Simulation summary

Sb2WO6 [Aea2]; PET-OMat-S (machine-learned potential) (remark: doubtful: it relaxed to a cell whose proportions differ from the given one's by over 8%); atomic volume: 14.5 Å3/atom [experimental value: Sb2WO6 (P-1): volume = 14.04 Å³/atom (295 K, diffraction)]
Ba$_2$TiPbO$_6$ (barium titanium lead oxide) [Amm2]; LDA+U; average electron effective mass: 0.42 m0
SnGeSi$_6$ [R3m]; GGA-PBEsol; E$_{form}$: 0.07 eV atom⁻¹
demicheleite-(Cl) (bismuth sulfide chloride), under uniaxial strain of -4.5% in the [010] direction, other dimensions fixed; PBE+D3(BJ); average electron effective mass: 0.78 m0
Zn$_3$P$_2$O$_8$ [C2/c], ε_[001] = +2.4%, uniaxial; GGA-PBE (remark: doubtful); directional harmonic mean hole mass ⟨1/m$_h$*⟩⁻¹: 3.402 m0
InGa3Te4 [P3m1], +4.5% biaxial strain in the (0001) plane, other dimensions held; PBE+D3(BJ); ⟨d$_{NN}$⟩: 2.669 angstrom; shortest In–X distance (X in the first shell): 2.640 angstrom; maximum distance from In to its first-shell neighbors: 2.861 angstrom
AgSb$_2$Au [Cmmm], at a pressure of 4.5 GPa; GGA-PBE; atomic volume: 22.4 Å3/atom
PbCdS2 [Cm], at 0.5 GPa; r2SCAN+rVV10; maximum distance from Pb to its first-shell neighbors: 2.897 angstrom; volumetric strain: -1.212 %
Mg$_2$STe [P3m1]; SCAN; E$_{form}$: -1.26 eV atom⁻¹
manganese(II) selenide [R$\bar{3}$m], (0001) in-plane biaxial strain of +1%; WC (remark: doubtful: it includes the strain energy of another functional's geometry); energy relative to the unstrained structure: 5.851 meV atom⁻¹
Ta$_3$Zr$_2$N$_5$ (tantalum zirconium nitride) [R$\bar{3}$m]; GGA-PBE; DOS within ~0.2 eV of E$_F$: 0.404 states/eV per atom
hexagonal gallium(III) phosphide, ε_[0001] = -1.6%, uniaxial; GGA-PBEsol; lowest Γ-point phonon frequency excluding acoustic modes (imaginary reported as negative): 70.23 1/cm
SiCO4 [C2221], at 10 GPa; GGA-PBE; average electron effective mass: 0.65 m0
ScAl$_3$C$_3$ (scandium aluminum carbide) [P6$_3$/mmc], ε_[0001] = +0.5%, uniaxial; r²SCAN; energy relative to the unstrained structure: 0.257 meV atom⁻¹; tension-positive uniaxial stress: 1.545 GPa
Ca4Ni9O17 [C2]; PBE+U; atomic volume: 11.4 Å3/atom
β-Ga2O3 [C2/m]; PBE0@PBE; computed minimum direct band gap: 4.418 eV [experimental value: smallest direct gap = 4.9 eV (β, ARPES)]
KLaTiO4 [P4/nmm], at 7.5 GPa; GGA-PBEsol; static ε$_r$: 19.0
zinc-blende InSb [F-43m], +3% biaxial strain in the (001) plane; GGA-PBEsol (remark: without LO-TO splitting); ω$_{max}$(Γ): 170 1/cm [experimental value: unstrained InSb (zincblende, F-43m): highest zone-centre phonon = 179.6 cm⁻¹ (300 K, polarized micro-Raman)]
anatase titania, (100) in-plane biaxial strain of +0.8%; Buckingham (force field); atomic volume: 11.5 Å3/atom [experimental value: unstrained TiO2 (I41/amd): volume = 11.36 Å³/atom (diffraction)]
InAlPSb [R3m], (0001) in-plane biaxial strain of +3%; GGA-PBE; DOS within ~0.2 eV of E$_F$: 0.059 states/eV per atom; energy relative to the unstrained structure: 14.71 meV atom⁻¹; half-trace of the in-plane stress tensor (compression negative): 2.840 GPa
Ba2TiSnO6 [Fm-3m], +1.6% biaxial strain in the (001) plane, other dimensions held; GGA-PBEsol; ⟨d$_{NN}$⟩: 2.177 angstrom; shortest Ti–X distance (X in the first shell): 1.969 angstrom; maximum distance from Ti to its first-shell neighbors: 2.003 angstrom
inverse perovskite La$_3$InN; MACE-MPA-0 (machine-learned potential); E$_{form}$: -0.90 eV atom⁻¹
Sr$_2$V$_2$Ir$_4$Ge$_3$ (strontium vanadium iridium germanide) [Cmcm]; GGA-PBE; magnetic moment: 0.00 μ_B/atom
MgZn$_2$S$_3$ (magnesium zinc sulfide) [P3m1]; GGA-PBEsol; average electron effective mass: 0.19 m0